First-principles data

When hydrogen at an interstitial site in TaS₂Br₂ in C2/m is calculated with the study of a defect (r²SCAN+rVV10, against HSE06's band edges), the formation energy of the defect with the Fermi level at mid-gap, under growth conditions that favour it is 1.34 eV.

When ordered Ge₀.₇₅Si₀.₂₅ in P3m1 is calculated with the study of doping limits (r²SCAN+rVV10, against HSE06's band edges), the EF − EV at the p-type doping limit is -1.68 eV and the EC − EF at the n-type doping limit is -0.57 eV.

We ran r²SCAN on Nb₄Ru₅Sn₄ in P-43m and found that its K0 is 186 GPa.

We ran r²SCAN on Y₄Zr₃N₈ in P4₁32 and found that its V/N is 14 Å³/atom.

When CsLiMg₃(BF₄)₈ in P-3 is calculated with r²SCAN, the formation enthalpy is -3.3 eV/atom.

When Th3Te in P4/nmm is calculated with r²SCAN, for its lowest face, the E_surf is 0.19 J m-2 and the work function is 3.96 eV.

We ran r²SCAN+rVV10 on Sr3As4Te4 in Pmn21 and found that its formation enthalpy is -1.1 eV/atom.

When KCu₄Au₄ in Cmmm is calculated with r²SCAN+rVV10, the K0 is 74 GPa.

When C3H3N3S3 in P-1 is calculated with r²SCAN+rVV10, the V/N is 13 Å³/atom. In the lab, it shows a volume of 13.54 Å³/atom (173 K, diffraction).

When TaTc₂₄Ge₄ (110) in I-43m is calculated with r²SCAN, the E_vac − EF is 4.7 eV.

We ran r²SCAN on Sr3ZrSi2O9 in P-3m1 and found that its V/N is 11 Å³/atom.

We ran r²SCAN on the (001) surface of W4Te11SeO48 in P-1 (remark: may be polar) and found that its γ_surf is 1.3 J m-2.